With r²SCAN, we obtain for HfNbSi2C4 (P3m1) (-1.5% biaxial strain in the (0001) plane) a lowest optical phonon at the zone centre (negative if imaginary) of 44.81 cm⁻¹.

Calculations on ordered Zr0.5Ti3.5CN (Imm2) with GGA-PBEsol yield an energy of formation of -1.06 eV per atom.

Calculations on In4BiN3 (P-43m) with LDA yield a density of states within about 0.4 eV of the Fermi level of 0.446 states/eV per atom and an energy of mixing from InN and InBi in the F-43m structure of 382.6 meV/atom.

Calculations on BaZrSb2O8 (P-3m1) with r²SCAN yield a volume of 18.0 Å³ per atom.

Calculations on B19 TiPt (Pmma) (+4.5% uniaxial strain along [001], other dimensions held) with PBEsol+DMFT yield a largest lasting moment of a d shell in the paramagnet of 0.215 μB, a largest instantaneous moment of a d shell of 1.615 μB and a mass enhancement of the quasiparticles of 1.205.

With r²SCAN, we obtain for B1 MgTe (+4.5% biaxial strain in the (111) plane) an energy relative to the unstrained cell of 32.63 meV/atom and a mean in-plane stress, positive in tension of 4.140 GPa.

Calculations on AcSeCl (F-43m) with HSE yield a computed band gap of 4.46 eV.

Calculations on ordered Mg0.25Cd0.75S (P3m1) with r²SCAN yield a computed band gap of 1.98 eV.

Calculations on GaBP2 (Cm) with GAM yield a hole mass (harmonic mean over directions) of 0.370 m_e and an energy of mixing from BP and GaP in the P63mc structure of 269.6 meV/atom.

Calculations on InGa5As3Sb3 (P3m1) (+2.4% biaxial strain in the (0001) plane, other dimensions held) with r²SCAN yield a computed band gap of 0.00 eV.

With optB88-vdW, we obtain for ordered AlP0.6Sb0.4 (R3m) a volume of 24.4 Å³ per atom.

Calculations on RbTlSe (R3m) with vdW-DF-C09 yield a computed band gap of 1.57 eV.

Calculations on Sr2MoWO6 (P-1) with HISS yield a volume of 12.5 Å³ per atom.

Calculations on tetragonal SiS2 (I-42d) (+1.5% uniaxial strain along [110]) with HSE12s yield a volume of 22.4 Å³ per atom. As measured, unstrained SiS2 (I-42d) has a volume of 21.34 Å³/atom (diffraction).

Calculations on CaMg3La2 (P4/mmm) with HSE yield a volume of 31.8 Å³ per atom.

With GW (G₀W₀@PBE), we obtain for 4H-SnS2 (P63mc) (+3% biaxial strain in the (0001) plane) a computed band gap of 1.76 eV. Experimentally, unstrained SnS2 (4-layer polytype, P63mc) has a band gap of 2.22 eV (optical absorption).